Simulation summary

crystal; space group; case; functional; result; experimental value
CuHgTe2; I-42d; (001) surface; r2SCAN+rVV10; work function 5.10 eV; -
Sr2CoSi2O7; C2/c; -; r2SCAN+U; net magnetic moment 0.00 μB/atom; Sr2CoSi2O7 (P-421m): saturation moment per atom = 0.2917 μB (single crystal, in a saturating field, 2 K, high-field magnetization up to 32 T)
GaSiO3; P-31m, #162; -; DD-r2SCANH with spin-orbit coupling; calculated band gap 7.03 eV; -
PtMn3(0001) surface; P6_3/mmc, #194; -; r2SCAN meta-GGA; work function 4.54 eV; -